We ran PBE on TaNb3N4 (C2, #5) (remark: doubtful) and found that its hole conductivity effective mass (directional harmonic mean) is 0.803 m_e.
In the lab, Mg3P2 (Ia-3) shows a formation enthalpy of -0.9631 eV/atom (298 K, relative to white phosphorus). We ran PBE on cubic Mg3P2 and found that its ΔHf is -0.7 eV per atom.
In the lab, AlBO3 (R-3c) shows a = 4.464, c = 13.745 Å (diffraction). When calcite-type AlBO3 is calculated with PBEsol, the ρ_calc is 3.576 g/cc, the mean nearest-neighbor separation is 1.492 angstrom, the lattice parameter a is 4.480 angstrom, the c-axis lattice parameter is 13.75 angstrom and the avg. NN distance at the Al site (6 neighbors) is 1.929 angstrom.
We ran PBEsol on BaSrTi2O6 (Amm2, #38) and found that its cell volume per atom is 12 Å3/atom.
We ran HSE06 on GeSi2 (P-3m1) and found that its calculated band-gap energy is 0.9 eV.
We ran r²SCAN+D3(BJ)-ATM on Ti3IrSi4 (Pm, #6) (uniaxial [100] strain of -0.75%) and found that its cell volume per atom is 14 Å3/atom.
When SnCuO2 (P4mm) is calculated with LDA (VWN), the electronic DOS g(EF) is 0.486 states/eV per atom and the average vF is 3.082 10⁵ m/s.
When Ge5STe4 (Cm, #8) (under biaxial strain of +1.2% in the (001) plane) is calculated with GLLB-SC, the calculated min. direct gap is 1.029 eV.